DFT results

With r2SCAN meta-GGA, we obtain for Sr4Ca6(O2)(PO4)6 (No. 2) a cell volume per atom of 13.0 Å^3/atom.

Calculations on SrCaSiO4 (Pnma) with r2SCAN meta-GGA yield a cell volume per atom of 14.7 Å^3/atom. Experiment gives SrCaSiO4 (Pna21) a volume of 13.21 Å³/atom (diffraction).

With r²SCAN+U, we obtain for α-sodium metavanadate a cell volume per atom of 13.9 Å^3/atom. When NaVO3 (Cc) is measured, the volume is 13.74 Å³/atom (diffraction).

With r²SCAN+rVV10, we obtain for copper(I) hexafluorophosphate (No. 148) a cell volume per atom of 11.1 Å^3/atom.

With r2SCAN meta-GGA, we obtain for Y3AgO6 (No. 2) a cell volume per atom of 13.5 Å^3/atom.

Calculations on Cu4WO5 (I4) with r2SCAN meta-GGA yield a cell volume per atom of 13.0 Å^3/atom.

Calculations on La2MgO2 (I4/mmm) with r2SCAN meta-GGA yield a cell volume per atom of 25.6 Å^3/atom.

With HSE06 hybrid DFT, we obtain for CuZn2AlSe4 (I-42m) a cell volume per atom of 22.5 Å^3/atom.

With r2SCAN meta-GGA, we obtain for pentalithium aluminate (No. 61) a cell volume per atom of 9.1 Å^3/atom. When Li5AlO4 (Pmmn) is measured, the volume is 9.36 Å³/atom (diffraction).

With r2SCAN meta-GGA, we obtain for Ru3Ga (P63/mmc) a cell volume per atom of 13.8 Å^3/atom.

With r2SCAN meta-GGA, we obtain for Na3Ge3SbSi2O14 (No. 150) a cell volume per atom of 12.3 Å^3/atom.

Calculations on Zr14N19 (No. 12) with r2SCAN meta-GGA yield a cell volume per atom of 13.7 Å^3/atom.